Calculated properties

- Ta3NbN4 (space group Imm2), +0.5% equibiaxial strain in (010): rSCAN calculated energy band gap 0.00 eV
- YFeB (space group P4/nmm): PBEsol+DMFT maximum PM-phase persistent d-shell moment 0.441 μB, largest instantaneous d-shell magnetic moment 1.760 μB, ratio of the quasiparticle effective mass to the band mass 1.337
- Hf2TeOH2Br2 (space group Pm): r2SCAN+D3(BJ) formation energy -1.55 eV per atom
- CNH6F (space group R3m): HSE06+D3 lattice constant a 4.368 Å, c-axis length 13.34 Å, crystallographic density Dx 1.154 g cm⁻³, average nearest-neighbour interatomic distance 1.126 Å
- Ti5MoFe6 (space group Immm), +1.2% uniaxial deformation along [100]: DFT (PBEsol) total magnetic moment per atom 0.12 Bohr magnetons per atom
- TiAg3 (space group I4/mmm): hybrid DFT (HSE06) calculated energy band gap 0.00 eV
- NaNCO (space group R3m): DFT (PBEsol) volume per atom 14.2 A^3/atom; vs experimental value: volume = 13.93 Å³/atom (diffraction)
- MoWCo3 (space group Cc): BLYP density of states N(E) averaged over approximately EF ± 0.2 eV 0.962 states/eV per atom
- RhGe2 (space group Fm-3m): DFT (r2SCAN) compression modulus 140 GPa
- TiAuAl (space group P6_3/mmc), +0.75% equibiaxial strain in (10-10): DFT (PBEsol) calculated energy band gap 0.00 eV
- CaAuZn2Ga (space group I4mm): PET-OMat-S (machine-learned potential) formation energy -0.44 eV per atom
- NaAg3C4N4S4 (space group P1): DFT (r2SCAN) (remark: doubtful) hole effective mass (harmonic mean over directions) 2.003 m_e